DFT-LDA predicts that alpha-niobium(IV) oxide (I41/a) has a theoretical smallest direct gap of 0.483 eV.
HSE gives Ba3SrTaNbO9 (P3m1) (+3% biaxial strain in (0001), no Poisson relaxation) a theoretical smallest direct gap of 4.571 eV, an energy relative to the unstrained cell of 21.09 meV/atom and a mean in-plane stress, positive in tension of 7.008 GPa.
r2SCAN0 predicts that SrTiIrGa (F-43m) has a theoretical smallest direct gap of 2.418 eV.
HSE predicts that MgZnO2 (I-42d) (+1.5% isotropic strain within the (001) plane) has a theoretical smallest direct gap of 3.642 eV and a hole mass (harmonic mean over directions) of 1.107 m_e. In the lab, MgZnO2 (alloy, P63mc) shows a band gap of 4.5 eV (film).